SrMn2P2O8 in P-3 / PBE+U / volume: 15 Å³/atom
niobium ruthenium oxide NbRuO4 in Cmmm, -1% biaxial strain in the (010) plane / PET-MAD-S 1.6 (machine-learned potential) / volume: 11 Å³/atom
B1 tantalum carbide / RPBE / volume: 11 Å³/atom [expt.: volume = 11.04 Å³/atom (diffraction)]
W3Mo5N8 in P3m1, at 2 GPa / r2SCAN / volume: 10 Å³/atom
gallium aluminum antimonide Ga3AlSb4 in Amm2, +2% uniaxial strain along [010] / PBE / volume: 31 Å³/atom
cubic perovskite CsCaBr3 in Pm-3m / PET-OMat-S (machine-learned potential) / volume: 38 Å³/atom
chalcopyrite GaInP2, -3% biaxial strain in the (001) plane / PET-OMAD-S (machine-learned potential) / volume: 22 Å³/atom
palladium cobalt nickel oxide PdCo2NiO4 in P2/m, -1.5% biaxial strain in the (100) plane / PBE / volume: 10 Å³/atom